Formula, Symmetry, System, Method, Remark, Highest Γ-point phonon frequency [cm^-1], expt.
HfGe5N8, R-3m, -, PET-OMat-S+D3(BJ) (machine-learned potential), without LO-TO splitting, 829, -
bismuth monotelluride, Fm-3m, -, AM05, without LO-TO splitting, 100, "BiTe (P-3m1): highest zone-centre phonon = 128 cm⁻¹ (film, Raman at room temperature)"
AlBNAs, P-6m2, -, DFT (LDA), without LO-TO splitting, 970, -
silver(I) fluoride, Pm-3m, "+2% biaxial strain in (001), no Poisson relaxation", DFT (LDA), without LO-TO splitting, 157, unstrained AgF (Fm-3m): zone-centre TO phonon = 176 cm⁻¹ (low temperature)
Cu2Al3, P-3m1, +0.8% biaxial strain parallel to (0001), DFT-PBE, without LO-TO splitting, 341, -
ordered AlP0.5Sb0.5, R3m, -, DFT-PBEsol, without LO-TO splitting, 414, -
bismuth sodium titanate, R3, -0.8% [0001] uniaxial strain, DFT (r2SCAN), without LO-TO splitting, 818, -
TiTaSi2, P-6m2, -, DFT (r2SCAN), without LO-TO splitting, 418, -